First-principles data

crystal & symmetry & system & lab value & method & result \\
\hline
Cd$_{4}$HgSe$_{5}$TeZn & Cm, #8 & ε_[001] = -1.5%, uniaxial & - & PBEsol & energy relative to the unstrained cell 0.843 meV/atom; uniaxial stress, positive in tension -0.581 GPa \\
chalcostibite copper antimony disulfide & - & at 3 gigapascals & CuSbS2 (Pnma) at ambient pressure: smallest direct gap 1.45 eV (powder, diffuse reflectance) & HSE06 & calculated smallest direct gap 1.854 eV \\
ZnBe2S3 & Cc & - & - & PBEsol & energy of formation -1.00 eV/atom \\
CoSi$_{3}$Zr$_{2}$ & P6$_{3}$/mmc, #194 & - & - & SevenNet-0 (machine-learned potential) & elastic constant C44 64.15 GPa; Poisson's ratio (Hill average) 0.323; longitudinal speed of sound in a polycrystal 6.522 km/s; transverse speed of sound in a polycrystal 3.338 km/s; elastic Debye temperature 456.8 K \\